crystal	symmetry	case	theory	remark	result	measured
LiSrAs	P4/nmm	-	r²SCAN	-	volume per atom 23.3 Å3/atom	LiSrAs (Pnma): volume 23.13 Å³/atom (295 K, diffraction)
Li₂AgPS₄	I4̄2m	-	r²SCAN	-	low-frequency dielectric constant 7.4	-
ordered Mg₀.₂₅Cd₀.₇₅Se₀.₂₅Te₀.₇₅	Pm	-	TASK	-	conduction-band effective mass 0.18 mₑ	-
SnPtS₂TeSe	C2/m	under uniaxial strain of +2.4% in the [010] direction	N12-SX	-	calculated lowest direct band-gap energy E_dir 1.056 eV	-
WNbMoAl	P4mm	-	AM05	-	D(E) averaged from about 0.2 eV below to about 0.2 eV above EF 0.935 states/eV per atom	-
BePb₂S₃	Immm	-	AM05	-	D(E) averaged from about 0.2 eV below to about 0.2 eV above EF 0.106 states/eV per atom	-
InAl₂P₂As	I4̄m2	-	DFT-LDA	-	hole effective mass mh* harmonically averaged over directions 0.246 mₑ; Hill shear modulus 41.38 GPa; polycrystalline Young's modulus (Hill) 105.5 GPa; single-crystal elastic constant C11 142.3 GPa; single-crystal elastic constant C12 33.25 GPa	-
Al₃PAs₂	I4̄m2	-	HSE	doubtful	conduction-band effective mass 0.32 mₑ	-
B2 LiPd	-	+1% (111) biaxial strain	GGA-PBEsol	-	calculated VBM–CBM gap 0.00 eV	-
MgPb2SnTeS3	Pm	-	r²SCAN+rVV10	-	formation enthalpy -0.76 eV/atom	-
Mo₃RhPt₂	P4/mmm	-	GGA-PBEsol	-	B0 302 GPa	-
Li3TaO4	C2/m	-	r²SCAN	-	volume per atom 9.3 Å3/atom	Li3TaO4 (C2/c): volume 9.39 Å³/atom (diffraction)